Calculated properties

(110)-oriented rock-salt titanium nitride surface (Fm-3m), 7.4 Å thin film; DFT (r2SCAN); surface energy: 3.02 J/m²
SrAl2Si2 (P-3m1), (11-20) surface, 6.3 Å film; DFT (PBE); DOS near E_F (about ±0.2 eV): 0.256 states/eV per atom
(001)-oriented K2NiF4-type barium orthoplumbate surface, 13.3 Å thin film; DFT (LDA) (remark: doubtful: it includes the strain energy of another functional's geometry); surface energy: 0.84 J/m²
Zn2PI (P3m1); PET-OMat-S (machine-learned potential); cell volume per atom: 28.0 Å3/atom
NaLiTaNbO6 (R3); MACE-MPA-0 (machine-learned potential); compression modulus: 74 GPa
GaAlN2, (11-20)-oriented film, approx. thickness 8 Å, Sc instead of the outermost Ga; DFT (PBEsol); ionization potential (IP): 4.40 eV
(100)-oriented ScYO3 surface (C2/m), 5.8 Å thin film; RPBE; ionization potential (IP): 5.51 eV
GeSiO4 (Cmmm), neutral Ge vacancy, under +2% of biaxial strain in the (001) plane ({001} on the underlying tetragonal axes), 24-atom cell; rSCAN; M_tot per cell: 3.965 Bohr magnetons; highest spin moment of any atom: 0.532 Bohr magnetons
(100)-oriented Co2NiSi6 surface (I4/mmm), 7.6 Å thin film; DFT (PBE); DOS near E_F (about ±0.2 eV): 0.522 states/eV per atom
AgTe3 (Im-3m); revPBE+D3(BJ); cell volume per atom: 27.3 Å3/atom; vs observed: AgTe3 (R3m): volume 28.44 Å³/atom (diffraction)
(100)-oriented Ba4Sr surface (I4/m), 10.8 Å thin film; DFT (r2SCAN); DOS near E_F (about ±0.2 eV): 1.224 states/eV per atom
(11-20)-oriented ScGaAlN3 surface (P3m1), 8.1 Å thin film; DFT (r2SCAN); ionization potential (IP): 4.66 eV
(110)-oriented cubic gallium arsenide surface, 6.0 Å thin film; DFT (r2SCAN); E_vac − E_CBM: 4.78 eV; vs observed: electron affinity 4.07 eV (single crystal, (110) face, photoelectric threshold minus gap)
ZrRuO4 (Cmmm), niobium dopant on a ruthenium site (Nb_Ru), substitution level 1/4; PET-OMat-S (machine-learned potential); substitutional energy: -5.06 eV
LiYHfZr (P3m1), neutral lithium vacancy (V_Li), periodic cell with 36 atoms; DFT (PBEsol); DOS near E_F (about ±0.4 eV): 1.117 states/eV per atom
In2AlGaAs3Sb (Pm); DFT (PBEsol); E_form: -0.21 eV per atom
(110)-oriented zinc-blende gallium phosphide surface (F-43m), 3.8 Å thin film; HSE06@PBE; calculated E_gap: 2.56 eV; vs observed: GaP (F-43m): band gap 2.24 eV (p-type)
(010)-oriented Ta2VC3 surface (C2/c), 13.9 Å thin film; DFT (PBEsol); WF: 4.24 eV
Ag4SO (P-43m); r²SCAN0+D4; calculated E_gap: 2.89 eV
CuPt-ordered Ga2AsSb (R3m), (11-20) surface, 4.2 Å film; DFT (LDA); E_vac − E_CBM: 4.06 eV
TiSnSe4 (P2/m), two-dimensional (2D) nanosheet, 2 ML; r²SCAN+rVV10; WF: 5.88 eV
TiSnGe4O12 (C2); SevenNet-l3i5 (machine-learned potential); v_t (polycrystal): 3.158 km s⁻¹; elastic Debye temperature θ_D: 437.5 K
Na2ZrMoO6 (R3); MACE-MPA-0 (machine-learned potential); cell volume per atom: 12.7 Å3/atom
Li2In5Ag (I4/mmm); DFT (r2SCAN); DOS near E_F (about ±0.4 eV): 0.329 states/eV per atom; mixing enthalpy with respect to Pm-3m LiAg3 and Pm-3m LiIn3: -1.279 meV/atom
(100)-oriented thallium gallium diselenide surface (I4/mcm), 3.9 Å thin film; DFT (r2SCAN); ionization potential (IP): 5.71 eV
WMoN2 (Imm2), (100) surface, 8.6 Å film; PET-OMAD-S (machine-learned potential); surface energy: 1.97 J/m²
Li2BiNbO6 (R3); DFT (PBE); unit-cell edge length a: 5.280 Å; c lattice constant: 14.17 Å; D_calc: 5.995 g/cm^3; avg. NN distance r_NN: 1.985 Å; average distance from Li to its 3 nearest neighbors: 2.030 Å
half-Heusler MgCuBi (F-43m), neutral magnesium vacancy (V_Mg), periodic cell with 24 atoms; DFT (PBEsol); DOS near E_F (about ±0.4 eV): 0.217 states/eV per atom
SiO2 (Pna21); Tersoff (force field); cell volume per atom: 15.8 Å3/atom; vs observed: SiO2 (P3221): volume 12.58 Å³/atom (298 K, diffraction)
WMoSO3 (Amm2); DFT (PBEsol); cell volume per atom: 12.5 Å3/atom
antifluorite Mg2Sn (Fm-3m), (111) surface, 11.8 Å film; DFT (PBE); avg. NN distance r_NN: 2.891 Å; film thickness t from the outermost nuclear positions: 9.249 Å; min. internuclear distance: 2.842 Å
(110)-oriented zinc-blende ZnS surface, 7.7 Å thin film; MACE-MPA-0+D3(BJ) (machine-learned potential); surface energy: 0.70 J/m²